compound	space group	system	functional	remark	result	observed
tetragonal RbCdSb	P4/nmm, No. 129	-	PET-OMAD-S (machine-learned potential)	-	elastic stiffness c44 9.07 GPa; Poisson's ratio (Voigt–Reuss–Hill average) 0.264; polycrystalline P-wave velocity 2.579 km s⁻¹; polycrystalline transverse sound velocity 1.460 km s⁻¹; Θ_D (elastic) 150.7 K	-
AsAlO3	R3m	-	SevenNet-l3i5+D3(BJ) (machine-learned potential)	without LO-TO splitting	maximum zone-center phonon frequency (no LO-TO splitting) 761 cm^-1	-
trigonal CoAg2Al	P3m1, No. 156	at 10 GPa	optB86b-vdW	-	magnetic moment per atom 0.2 μB/atom	-
tetragonal Ag6InSn	P4/mmm, No. 123	+1% (001) biaxial strain	DFT-LDA	-	mean density of states in a window of roughly ±0.2 eV centred on E_F 0.304 states/eV per atom; strain energy E_s 0.716 meV/atom; average in-plane stress (tensile positive) 0.595 GPa	-
orthorhombic ZrSiO4	Cmmm, No. 65	-	GGA-PBE	-	a 6.413 Å; lattice parameter b 6.612 Å; c lattice constant 2.982 Å; density 4.815 g cm⁻³; avg. NN distance r_NN 1.866 Å	ZrSiO4 (zircon (metamict)): density = 4.531 g/cm³ (298 K, metamict, radiation-damaged)
Y6Co2Ga	Immm	-	GGA-PBE	-	maximum site-projected spin moment 0.000 μB	-
trigonal Mo4SSe3Te4	P3m1, No. 156	-1.6% (0001) biaxial strain	DFT-LDA	-	atomic volume 21 Å3/atom	-
rhombohedral Ni3Cu3Al2	R-3m, No. 166	-	GGA-PBE	-	mean density of states in a window of roughly ±0.2 eV centred on E_F 0.497 states/eV per atom	-
rutile HfO2	P42/mnm	+1.6% biaxial strain in the (001) plane	DFT-LDA	-	calculated lowest direct bandgap 3.841 eV	unstrained HfO2 (monoclinic, P21/c): smallest direct gap = 5.61 eV (powder, 300 K, diffuse reflectance)
tetragonal HfWO5	I4mm, No. 107	-	GGA-PBEsol	-	average electron effective mass 0.44 m_e	-
BiNbTe4	Imma	-1% biaxial strain in the (010) plane	PET-OMAD-S (machine-learned potential)	-	strain energy E_s 0.420 meV/atom; average in-plane stress (tensile positive) -0.164 GPa	-
TaNbC2	P-6m2	+3% uniaxial strain along [11-20]	DFT-LDA	-	mean density of states in a window of roughly ±0.2 eV centred on E_F 0.444 states/eV per atom; Fermi velocity averaged over the Fermi surface 5.955 10⁵ m/s	-
cubic SrIr2	Fd-3m, No. 227	uniaxial strain ∥ [111]: -3.6%	DFT-LDA	-	calculated electronic band gap 0.0 eV	unstrained SrIr2 (Fd-3m): band gap = 0 eV (a metal, no gap)
rhombohedral KO3I	-	-	SevenNet-l3i5 (machine-learned potential)	-	atomic volume 19 Å3/atom	KO3I (P1): volume = 17.78 Å³/atom (diffraction)
hexagonal TaWMoP3	P-6m2, No. 187	P-6m2 ordering, 0% unlike pairs	SevenNet-l3i5 (machine-learned potential)	-	E_form -0.8 eV/atom	-
orthorhombic ordered Mg0.4Zn0.6O	Imm2, No. 44	-	SevenNet-l3i5 (machine-learned potential)	-	atomic volume 12 Å3/atom	-
monoclinic TaTiN2	Cm, No. 8	Imm2 ordering, 62% unlike pairs	MACE-MPA-0 (machine-learned potential)	-	atomic volume 10 Å3/atom	-
orthorhombic FeCoPdCu	Pmmm, No. 47	-	GGA-PBEsol	-	mean density of states in a window of roughly ±0.2 eV centred on E_F 0.830 states/eV per atom; Fermi velocity averaged over the Fermi surface 2.864 10⁵ m/s; spin polarization near E_F -62.08 %; maximum site-projected spin moment 2.916 μB	-
tetragonal Al4P2AsSb	P-42m, No. 111	uniaxial strain ∥ [110]: -1.2%	GGA-PBE	-	a 5.705 Å; c lattice constant 5.779 Å; density 3.237 g cm⁻³; avg. NN distance r_NN 2.450 Å; min. Al–1NN distance 2.417 Å; maximum first-shell Al–neighbour separation r_max 2.605 Å	-
Ge3Si3N8	Cc	+1.2% biaxial strain in the (001) plane	DFT-LDA	-	average electron effective mass 0.41 m_e	-
rhombohedral NaLiTa2O6	R3, No. 146	-	MACE-MPA-0 (machine-learned potential)	-	atomic volume 13 Å3/atom	-
Fe5Co8C4	Cmmm	-	GGA-PBE	-	atomic volume 10 Å3/atom	-
rhombohedral InScO3	R3c, No. 161	at 10 GPa	GGA-PBEsol	-	calculated lowest direct bandgap 3.100 eV	-
orthorhombic NaH2AlCO5	Imma, No. 74	+2% [001] uniaxial strain, lateral dimensions fixed	GGA-PBEsol	-	average electron effective mass 0.56 m_e	-
Y2InGaO6	R3	at 16 GPa	r2SCAN meta-GGA	doubtful	hole effective mass (harmonic mean over directions) 2.335 m_e	-
monoclinic ordered GaP0.5As0.5	Cm, No. 8	-	rSCAN	-	calculated electronic band gap 1.4 eV	GaP0.5As0.5 (alloy, F-43m): band gap = 2.0 eV (300 K)
trigonal TiMo4Cr3N8	P3m1, No. 156	at 4 GPa	r2SCAN meta-GGA	-	volume change -1.103 %	-
tetragonal HfTiV4H8	I-4, No. 82	-	r2SCAN meta-GGA	-	atomic volume 8 Å3/atom	-
selenospinel CuRh2Se4	-	at 15 GPa	GGA-PBEsol	-	mean density of states in a window of roughly ±0.4 eV centred on E_F 0.400 states/eV per atom	-
C15 CaAl2	Fd-3m, No. 227	-	vdW-DF-cx	-	atomic volume 21 Å3/atom	volume = 21.49 Å³/atom (diffraction)
rhombohedral MgAl2ZrO6	R32, No. 155	at 3 GPa	MS2	-	calculated lowest direct bandgap 4.056 eV	-
wurtzite GaN	-	biaxially strained by +3% in the (11-20) plane, cell otherwise fixed	GW (G0W0@PBE)	-	calculated lowest direct bandgap 2.465 eV	unstrained GaN (P63mc): band gap = 3.39 eV (bulk)